First-principles data

GGA-PBEsol run on rhombohedral Ba1 C2 Mg1 O6(11-20) (R-3m), 7.5 Å thick film finished: E_vac − E_VBM = 6.46 eV
PET-OMat-S+D3(BJ) (machine-learned potential) run on WMo3S2Se6 (Cm), Cr substituting for Mo (site 1 of 3), 1 in 6 finished: substitution energy = 0.70 eV
r2SCAN meta-GGA run on Zr2CN (R-3m), Si substituting for C, 1 in 8 finished: electronic DOS in a window of about ±0.4 eV centered on the Fermi energy = 0.273 states/eV per atom
r2SCAN+D4 run on rhombohedral Ga1 In1 N2 (R3m), neutral In self-interstitial (Inᵢ), 28-atom supercell finished: calculated largest eigenvalue gap in the neighborhood of the Fermi level = 0.585 eV, calculated electronic gap between occupied and empty levels = 0.000 eV [measured: In0.5Ga0.5N (alloy, wurtzite, P63mc): band gap = 1.75 eV (film, 295 K, optical absorption)]